Simulation summary

At the DFT (r2SCAN) level, W₂Ta (space group No. 65) (remark: without LO-TO splitting) shows a highest Γ-point phonon frequency of 212 1/cm.

According to DFT (PBEsol), AuNi2Zn (space group I-4m2) (remark: without LO-TO splitting) has a highest Γ-point phonon frequency of 235 1/cm.

At the PET-OMat-S (machine-learned potential) level, rock-salt GaN (space group Fm-3m) (remark: without LO-TO splitting) shows a highest Γ-point phonon frequency of 207 1/cm. Experimentally, GaN (F-43m) has a highest zone-centre phonon of 552 cm⁻¹.

At the DFT (PBEsol) level, SrZrV₂O₈ (space group No. 164) (remark: without LO-TO splitting) shows a highest Γ-point phonon frequency of 970 1/cm.

At the PET-MAD-S 1.6 (machine-learned potential) level, KMgBi (space group No. 129) (remark: without LO-TO splitting) shows a highest Γ-point phonon frequency of 249 1/cm.

At the DFT (r2SCAN) level, C54 TiGe2 (space group Fddd) (+1% biaxial strain in the (001) plane, other dimensions held) (remark: without LO-TO splitting) shows a highest Γ-point phonon frequency of 306 1/cm.

According to PET-MAD-S 1.6 (machine-learned potential), FrLuTe₂ (space group No. 194) (remark: without LO-TO splitting) has a highest Γ-point phonon frequency of 138 1/cm.

At the DFT (r2SCAN) level, NiAl₄Si (space group No. 123) (remark: doubtful; without LO-TO splitting) shows a highest Γ-point phonon frequency of 361 1/cm.

According to DFT (r2SCAN), AlB₃As₄ (space group No. 160) (on the lattice of AlB3P4) (remark: without LO-TO splitting) has a highest Γ-point phonon frequency of 788 1/cm.

At the DFT (PBEsol) level, chalcopyrite ZnGeP₂ (space group No. 122) (-1% biaxial strain in the (001) plane) (remark: without LO-TO splitting) shows a highest Γ-point phonon frequency of 391 1/cm. Measurements on unstrained ZnGeP2 (I-42d) find a highest zone-centre phonon of 399 cm⁻¹ (optical phonon spectroscopy).

At the DFT (PBEsol) level, Ag2CdGeSeTe3 (space group Cm) (+2% uniaxial strain along [100]) (remark: without LO-TO splitting) shows a highest Γ-point phonon frequency of 231 1/cm.

At the DFT (PBEsol) level, WNi4 (space group I4/m) (+2.4% uniaxial strain along [110], other dimensions held) (remark: without LO-TO splitting) shows a highest Γ-point phonon frequency of 263 1/cm.

At the EAM (force field) level, TaAu₅ (space group No. 12) (+3% biaxial strain in the (001) plane, other dimensions held) (remark: doubtful: it relaxed to a cell whose proportions differ from the given one's by over 8%; without LO-TO splitting) shows a highest Γ-point phonon frequency of 113 1/cm.

At the DFT (PBEsol) level, BaSr₂CaSe₄ (space group No. 10) (-3% uniaxial strain along [100], other dimensions held) (remark: without LO-TO splitting) shows a highest Γ-point phonon frequency of 193 1/cm.

At the r²SCAN+rVV10 level, ordered NiTe₀.₂₅S₀.₇₅ (space group No. 6) (remark: without LO-TO splitting) shows a highest Γ-point phonon frequency of 364 1/cm.

At the DFT (PBEsol) level, ordered Ga₀.₅Al₀.₅As (space group No. 10) (remark: without LO-TO splitting) shows a highest Γ-point phonon frequency of 394 1/cm.

At the rigid-ion Morse (force field) level, Zn₅NiO₆ (space group No. 12) (remark: without LO-TO splitting) shows a highest Γ-point phonon frequency of 724 1/cm.

At the N12 level, NbAsP (space group No. 12) (+3.6% shear strain between [001] and [010]) (remark: without LO-TO splitting) shows a highest Γ-point phonon frequency of 399 1/cm.

According to PET-OMAD-S (machine-learned potential), In5GaAs2Sb4 (space group C2) (remark: without LO-TO splitting) has a highest Γ-point phonon frequency of 214 1/cm.

According to PET-MAD-S 1.6 (machine-learned potential), SnC (space group Imm2) (remark: without LO-TO splitting) has a highest Γ-point phonon frequency of 939 1/cm.

According to DFT (r2SCAN), KCaBiI₆ (space group No. 149) (-0.8% biaxial strain in the (0001) plane) (remark: without LO-TO splitting) has a highest Γ-point phonon frequency of 181 1/cm.

At the DFT (PBEsol) level, In₂Al₂NP₃ (space group No. 38) (remark: without LO-TO splitting) shows a highest Γ-point phonon frequency of 587 1/cm.

According to DFT (r2SCAN), Zr₂Si (space group No. 140) (on the lattice of Zr2Ge) (remark: without LO-TO splitting) has a highest Γ-point phonon frequency of 327 1/cm.

According to hybrid DFT (HSE06), NaLi₂BiCl₆ (space group No. 146) (on the lattice of NaLi2BiBr6) (remark: without LO-TO splitting) has a highest Γ-point phonon frequency of 322 1/cm.

According to hybrid DFT (HSE06), ordered MgS₀.₅Te₀.₅ (space group No. 160) (remark: without LO-TO splitting) has a highest Γ-point phonon frequency of 374 1/cm.

At the DFT (PBEsol) level, Nb2C (space group P-3m1) (-3.6% uniaxial strain along [0001], other dimensions held) (remark: without LO-TO splitting) shows a highest Γ-point phonon frequency of 655 1/cm.

According to DFT (PBEsol), RbAu₃S₂ (space group No. 164) (remark: without LO-TO splitting) has a highest Γ-point phonon frequency of 344 1/cm.

According to DFT (r2SCAN), Cs₂YbCl₄ (space group No. 139) (+0.75% biaxial strain in the (001) plane) (remark: without LO-TO splitting) has a highest Γ-point phonon frequency of 235 1/cm.

According to DFT (PBEsol), MgZn₂O₃ (space group No. 156) (+4.5% biaxial strain in the (0001) plane, other dimensions held) (remark: without LO-TO splitting) has a highest Γ-point phonon frequency of 532 1/cm.

According to DFT (PBEsol), BaTiV₂O₈ (space group No. 164) (remark: without LO-TO splitting) has a highest Γ-point phonon frequency of 975 1/cm.

At the PET-OMAD-S (machine-learned potential) level, Si4Ge3Sn (space group Cm) (-3% biaxial strain in the (001) plane, other dimensions held) (remark: without LO-TO splitting) shows a highest Γ-point phonon frequency of 510 1/cm.

According to HISS, CaMnF6 (space group R-3) (+1% biaxial strain in the (0001) plane) (remark: without LO-TO splitting) has a highest Γ-point phonon frequency of 677 1/cm.